Simulation summary

At the r2SCAN meta-GGA level, ordered ScTa0.5Nb0.5O4 (space group No. 82) shows a cell parameter a of 4.995 Å, a c lattice constant of 10.49 Å, a D_calc of 6.242 g/cm3, a mean nearest-neighbour distance of 1.932 Å, a d_min(Ta–first shell) of 1.890 Å and a maximum distance from Ta to its first-shell neighbors of 1.890 Å.

According to PET-MAD-S 1.6 (machine-learned potential), HfN (space group P63/mmc) (-3% biaxial strain in the (0001) plane, other dimensions held) (remark: without LO-TO splitting) has a highest Γ-point phonon frequency of 665 cm^-1.

According to optB88-vdW, Mg2CdCu3O6 (space group P3m1) (remark: doubtful: it includes the strain energy of another functional's geometry) has a formation energy from the elements of -1.51 eV/atom.

According to MS2, silver sulfobromide (space group No. 42) (remark: doubtful: it includes the strain energy of another functional's geometry) has an energy relative to the R3 phase of 10.80 meV per atom.

At the DFT (PBE) level, TiVO4 (space group No. 31) shows a formation energy from the elements of -2.63 eV/atom.

According to DFT (PBEsol), CsAsBr4 (space group No. 65) (remark: doubtful) has a harmonic mean of the directional hole effective masses of 1.373 m₀.

According to LAK, elemental tin (space group No. 129) (uniaxial [001] strain of +1%) (remark: doubtful: it relaxed to a cell whose proportions differ from the given one's by over 8%) has an average volume per atom of 31.5 Å³ per atom. Experimentally, unstrained Sn (I41/amd) has a volume of 27.05 Å³/atom (diffraction).

According to DFT-LDA, rock-salt CrN (space group Fm-3m) (remark: not the ground state) has a second-order elastic constant C12 of 187.3 GPa, a second-order elastic constant C44 of 71.19 GPa, a maximum atom-resolved spin moment of 1.103 Bohr magnetons, a ν_VRH of 0.346, an aggregate compressional wave velocity VP of 8.502 km s⁻¹ and a polycrystalline transverse sound velocity of 4.121 km s⁻¹. In the lab, it shows an ordered moment of 2.4 μB (for Cr, in the orthorhombic phase below the Néel point, by neutron diffraction). In the lab, CrN (Fm-3m) shows a Poisson's ratio of 0.22 (film).

At the MACE-MPA-0 (machine-learned potential) level, CoPt2NiAl4 (space group Pm) shows a formation energy from the elements of -0.76 eV/atom.

According to DFT-LDA, NaTlF4 (space group No. 166) has a D_calc of 6.591 g/cm3, a mean nearest-neighbour distance of 2.196 Å, a cell parameter a of 3.880 Å, a c lattice constant of 17.59 Å and a Tl-site bond length averaged over the 8 nearest neighbours of 2.256 Å.

At the DFT-LDA level, TaNbO5 (space group No. 6) (under uniaxial strain of +2% in the [001] direction, other dimensions fixed) shows a strain energy of 5.664 meV per atom and an applied uniaxial stress (σ > 0 for tension) of 6.944 GPa.

According to r2SCAN meta-GGA, GaAl2As3 (space group P-3m1) has an average volume per atom of 18.5 Å³ per atom.

At the vdW-DF-cx level, ordered W0.25Mo0.75S2 (space group No. 44) (remark: doubtful: it includes the strain energy of another functional's geometry) shows a formation energy from the elements of -1.14 eV/atom.

According to WC, NiCuSn2 (space group No. 58) has a N(E) within ~0.2 eV of EF of 0.417 states/eV per atom.

At the DFT (PBEsol) level, Sr2MnFeO6 (space group P4/mmm) (+1.5% shear strain between [110] and [001]) shows a mean nearest-neighbour distance of 2.049 Å, a d_min(Mn–first shell) of 1.897 Å and a maximum distance from Mn to its first-shell neighbors of 1.906 Å.

At the PET-MAD-S 1.6 (machine-learned potential) level, KPbIClBr (space group No. 47) shows a G_VRH of 8.05 GPa and an E_Hill of 21.27 GPa.

According to DFT (PBEsol), NaCl-type zinc monosulfide has an average volume per atom of 15.8 Å³ per atom. Experiment gives ZnS (10-layer polytype, P63mc) a volume of 19.76 Å³/atom (diffraction).

According to rev-vdW-DF2, GaAlBSb3 (space group No. 8) has an average first-shell bond length around the Sb site of 2.531 Å.

At the DFT (PBEsol) level, AgCrSeTe (space group No. 160) (4 GPa) (remark: doubtful) shows a maximum distance from Ag to its first-shell neighbors of 2.782 Å.

At the SevenNet-0 (machine-learned potential) level, Ni3PdGe4 (space group No. 6) (shear strain of +1.5% between the [001] and [010] directions) shows a strain energy of 0.310 meV per atom and a shear stress of 0.458 GPa.

At the rSCAN level, bcc metallic silver (remark: doubtful: it includes the strain energy of another functional's geometry) shows an energy relative to fcc of 25.90 meV per atom.

At the DFT (PBEsol) level, ordered TiGe0.5Si1.5 (space group No. 39) shows an average volume per atom of 14.4 Å³ per atom.

At the PBEsol+U level, Pb2SnTiO6 (space group No. 6) shows an average volume per atom of 13.2 Å³ per atom.

According to DFT (PBE), C15b Laves phase MgCu4Sn (8 GPa) has a cell parameter a of 6.936 Å, a D_calc of 7.906 g/cm3, a mean nearest-neighbour distance of 2.587 Å, a d_min(Sn–first shell) of 2.877 Å, a maximum distance from Sn to its first-shell neighbors of 3.003 Å and a volume strain εV of -6.581 %. Measurements on MgCu4Sn (F-43m) at ambient pressure find a = 7.042 Å.